Compound; Space group; Functional; Remark; Result; measured
Li6Mn3Sn5O16; Pc; r2SCAN+U; the magnetic order is undecided; "maximum magnetic moment on an individual atom 4.12 μ_B; magnetisation μ0M 0.00 T; E(lowest non-FM order) − E(FM) -15 meV per magnetic atom"; -
B2 LaTe; -; PBE; -; "maximum magnetic moment on an individual atom 0.25 μ_B; magnetisation μ0M 0.09 T; magnitude of the spin polarisation P at the Fermi energy 9 %; E(lowest non-FM order) − E(FM) 14.9 meV per magnetic atom"; -
MoMn2Ge5; P-4n2; r2SCAN; -; "maximum magnetic moment on an individual atom 2.88 μ_B; magnetisation μ0M 0.19 T; magnitude of the spin polarisation P at the Fermi energy 94 %; E(lowest non-FM order) − E(FM) -83 meV per magnetic atom"; -
Mn2VF6; P42/mnm; r2SCAN+U+rVV10; -; "maximum magnetic moment on an individual atom 4.25 μ_B; magnetisation μ0M 0.00 T; E(lowest non-FM order) − E(FM) -13 meV per magnetic atom"; -
LiCoNbO4; Imma; r2SCAN+U; -; "maximum magnetic moment on an individual atom 2.59 μ_B; magnetisation μ0M 0.00 T; E(lowest non-FM order) − E(FM) -8 meV per magnetic atom"; -
Sm4YbNi2B6; R-3m; r2SCAN; "4f moments left out; the magnetic order is undecided"; "maximum magnetic moment on an individual atom 0.18 μ_B; magnetisation μ0M 0.01 T; magnitude of the spin polarisation P at the Fermi energy 25 %; E(lowest non-FM order) − E(FM) 0.0 meV per magnetic atom"; -
K2PdBr5; P4/mcc; r2SCAN+rVV10; -; "maximum magnetic moment on an individual atom 0.14 μ_B; magnetisation μ0M 0.00 T"; -
KAg2FeV2O8; P-3m1; r2SCAN+rVV10; -; "maximum magnetic moment on an individual atom 3.90 μ_B; magnetisation μ0M 0.00 T; E(lowest non-FM order) − E(FM) -3 meV per magnetic atom"; KAg2FeV2O8 (P-3): ordered moment = 3 μB (for Fe, 1.5 K, neutron powder diffraction)
VCr2B2C; Cmmm; r2SCAN; the magnetic order is undecided; "maximum magnetic moment on an individual atom 0.43 μ_B; magnetisation μ0M 0.00 T; magnitude of the spin polarisation P at the Fermi energy 0.0 %; E(lowest non-FM order) − E(FM) -2 meV per magnetic atom"; -
double perovskite Sr2MgOsO6; -; r2SCAN; -; "maximum magnetic moment on an individual atom 0.90 μ_B; magnetisation μ0M 0.19 T; magnitude of the spin polarisation P at the Fermi energy 100 %; E(lowest non-FM order) − E(FM) 32 meV per magnetic atom"; -
VO2; Pbca; r2SCAN; -; "maximum magnetic moment on an individual atom 0.81 μ_B; magnetisation μ0M 0.38 T; magnitude of the spin polarisation P at the Fermi energy 100 %; E(lowest non-FM order) − E(FM) 34 meV per magnetic atom"; -
NaGdO2; I41/amd; PBE; -; "maximum magnetic moment on an individual atom 6.79 μ_B; magnetisation μ0M 0.00 T; E(lowest non-FM order) − E(FM) -10 meV per magnetic atom"; -
ZrVF6; Imma; r2SCAN+U; the magnetic order is undecided; "maximum magnetic moment on an individual atom 2.20 μ_B; magnetisation μ0M 0.00 T; E(lowest non-FM order) − E(FM) -1 meV per magnetic atom"; -
Ba2CoFeO6; C2/m; r2SCAN+U; -; "maximum magnetic moment on an individual atom 3.90 μ_B; magnetisation μ0M 0.43 T"; -
MnFeCoSi6; Pmm2; r2SCAN; -; "maximum magnetic moment on an individual atom 0.52 μ_B; magnetisation μ0M 0.00 T; magnitude of the spin polarisation P at the Fermi energy 0.0 %; E(lowest non-FM order) − E(FM) -1.7 meV per magnetic atom"; -
Cs2CaFeZr2F14; Amm2; r2SCAN+U; the magnetic order is undecided; "maximum magnetic moment on an individual atom 3.54 μ_B; magnetisation μ0M 0.00 T; E(lowest non-FM order) − E(FM) 0.0 meV per magnetic atom"; -